We ran DFT (PBE) on a sheet of GeBiSbTe4 (remark: doubtful) and found that its electron affinity (EA) is 4.66 eV. We ran DFT (PBEsol) on a (100)-oriented Hg3Cd2Se2Te3 surface [Imm2] (4.5 Å thin film) and found that its mean nearest-neighbour (NN) spacing is 2.655 Å, its slab thickness between the outermost nuclei is 2.888 Å and its shortest interatomic contact is 2.572 Å. When ZnHgSSe [R3m] is calculated with DFT (PBE) (remark: doubtful: the gap is so narrow that the bands may be inverted), the electron band mass is 0.04 mₑ. When a neutral P antisite on the In site (next to 1 P and 3 Sb) in ordered InP0.5Sb0.5 [P3m1] (36-atom host supercell) is calculated with DFT-LDA, the density of states N(E) averaged over approximately EF ± 0.4 eV is 0.150 states/eV per atom. When a (001)-oriented CdZnNa4S4 surface [I222] (5.4 Å thin film) is calculated with DFT (PBEsol), the calculated E_gap is 2.24 eV. When Cu2Sb-type AlMnGe is calculated with vdW-DF2, the density of states N(E) averaged over approximately EF ± 0.2 eV is 0.514 states/eV per atom, the spin polarization P close to the Fermi level is -5.14 % and the maximum local spin moment is 2.090 Bohr magnetons. As measured, it has an ordered moment of 1.4 μB (powder, for Mn, neutron diffraction). When a (11-20)-oriented ordered GaP0.8As0.2 surface [R3m] (3.9 Å thin film) is calculated with DFT (PBEsol), the electron affinity (EA) is 3.80 eV. When the (100) surface of PtCu3 [P2/m] (4.2 Å film) is calculated with DFT (PBEsol) (remark: doubtful: it includes the strain energy of another functional's geometry), the surface energy per unit area is 2.51 J/m². We ran DFT (PBE) on Al3Y3In2N8 [Pm] and found that its a-axis lattice constant is 6.277 Å, its b-axis length is 3.479 Å, its lattice constant c is 10.53 Å, its density ρ is 4.978 g/cm3, its mean nearest-neighbour (NN) spacing is 2.025 Å and its β angle of the conventional unit cell is 90.57 deg. We ran rev-vdW-DF2 on a 2D sheet of MnCdCl4 [P2/m] (layer number N = 1) and found that its calculated E_gap is 1.89 eV. When LaTeO [Cmce] is calculated with MACE-MPA-0 (machine-learned potential), the elastic Debye temperature θD is 213.9 K. When the (11-20) surface of CSi3 [R3m] (5.0 Å film) is calculated with MACE-MPA-0 (machine-learned potential), the surface energy per unit area is 1.10 J/m².